Simulation summary

GW (G0W0 from PBE) run on ZrTiO4 (space group C2), +3% biaxial strain in the (001) plane, other dimensions held finished: calculated band gap E_g = 4.66 eV [measured: unstrained ZrTiO4 (alloy, Pbcn): band gap 3.65 eV (diffuse reflectance at room temperature)]
SCAN run on GeSiC2 (space group R3m, rhombohedral), uniaxial [0001] strain of -0.5% finished: calculated band gap E_g = 0.66 eV
r2SCAN-L run on Mg2Zn3STe4 (space group R3m, rhombohedral) finished: calculated band gap E_g = 1.63 eV
AM05 run on MgLu2GeO6 (space group R3, rhombohedral), in the unit cell of MgIn2GeO6 finished: calculated band gap E_g = 4.02 eV
r2SCAN+rVV10 run on W3TiSe4Te4 (space group Pmm2, orthorhombic) finished: calculated band gap E_g = 0.00 eV
GW (G0W0 from PBE) run on ZnS (space group P3m1, trigonal), +0.8% biaxial strain parallel to (0001) finished: calculated band gap E_g = 3.28 eV [measured: unstrained ZnS (sphalerite, F-43m): band gap 3.7 eV (0 K)]
optPBE-vdW run on AuSeCl (space group P-1, triclinic) finished: calculated band gap E_g = 0.56 eV
r2SCAN run on Ca8Zn3Ag (space group P422, tetragonal) finished: calculated band gap E_g = 0.00 eV
HISS run on Ba3In2As3P (space group C2, monoclinic), at 3 gigapascals finished: calculated band gap E_g = 1.79 eV
LDA run on La2AlGa (space group Pm, monoclinic) finished: calculated band gap E_g = 0.00 eV
MS2 run on chalcopyrite AgAlS2 finished: calculated band gap E_g = 2.37 eV [measured: band gap 3.13 eV (single crystal, room-temperature gap)]
PBEsol run on Ti4As5 (space group I4/m, tetragonal) finished: calculated band gap E_g = 0.00 eV